DFT results

[DFT (PBEsol)] TiMoN in P3m1, neutral N vacancy, 27-atom cell: DOS near EF (about ±0.4 eV) = 0.535 states/eV per atom
[PET-OMAD-S (machine-learned potential)] NaIn in Pm-3m, (110) surface, 16.1 Å film: surface energy σ = 0.11 J/m^2
[DFT (PBE)] tetragonal ordered Sr0.5Ca0.5Hf0.5Zr0.5O3 in I-4: volume = 13.7 Å3/atom
[DFT (r2SCAN)] orthorhombic PbGeO4 in Cmmm, (0 1 0) face, 13.7 Å film (remark: doubtful: it includes the strain energy of another functional's geometry): surface energy σ = 0.96 J/m^2
[BLYP] cubic V3Cr in Fm-3m: DOS near EF (about ±0.4 eV) = 1.375 states/eV per atom
[DFT (PBE)] AlB2-type TaB2 in P6/mmm, P substituting for B, under +0.75% of biaxial strain in the (0001) plane, 25% P: DOS near EF (about ±0.4 eV) = 0.335 states/eV per atom
[PW91] cubic ordered Mg0.75Zn0.25Se in P-43m: calculated band-gap energy = 2.06 eV
[DFT (PBEsol)] Hf2GeSiO8 in I-4m2, N substituting for O (next to 1 Si), 3.12% N: cell spin magnetic moment = 1 Bohr magnetons, max. atomic spin moment ms = 0.492 Bohr magnetons
[HSE06@PBE] monoclinic GaAlO3 in Cm: calculated width of the largest electronic gap close to EF = 4.763 eV, calculated highest occupied to lowest unoccupied eigenvalue gap = 4.763 eV; vs experiment: GaAlO3 (alloy, R-3c): band gap 6.45 eV (film, XPS energy-loss onset)
[PBEsol0] monoclinic SrPbZrTiO6 in Pm: calculated band-gap energy = 4.93 eV
[MACE-MPA-0 (machine-learned potential)] beta-germanium(II) telluride: volume = 27.1 Å3/atom; vs experiment: volume 27.16 Å³/atom (diffraction)
[DFT (PBE)] trigonal Mg2CdZn3O6 in P31m: calculated band-gap energy = 1.24 eV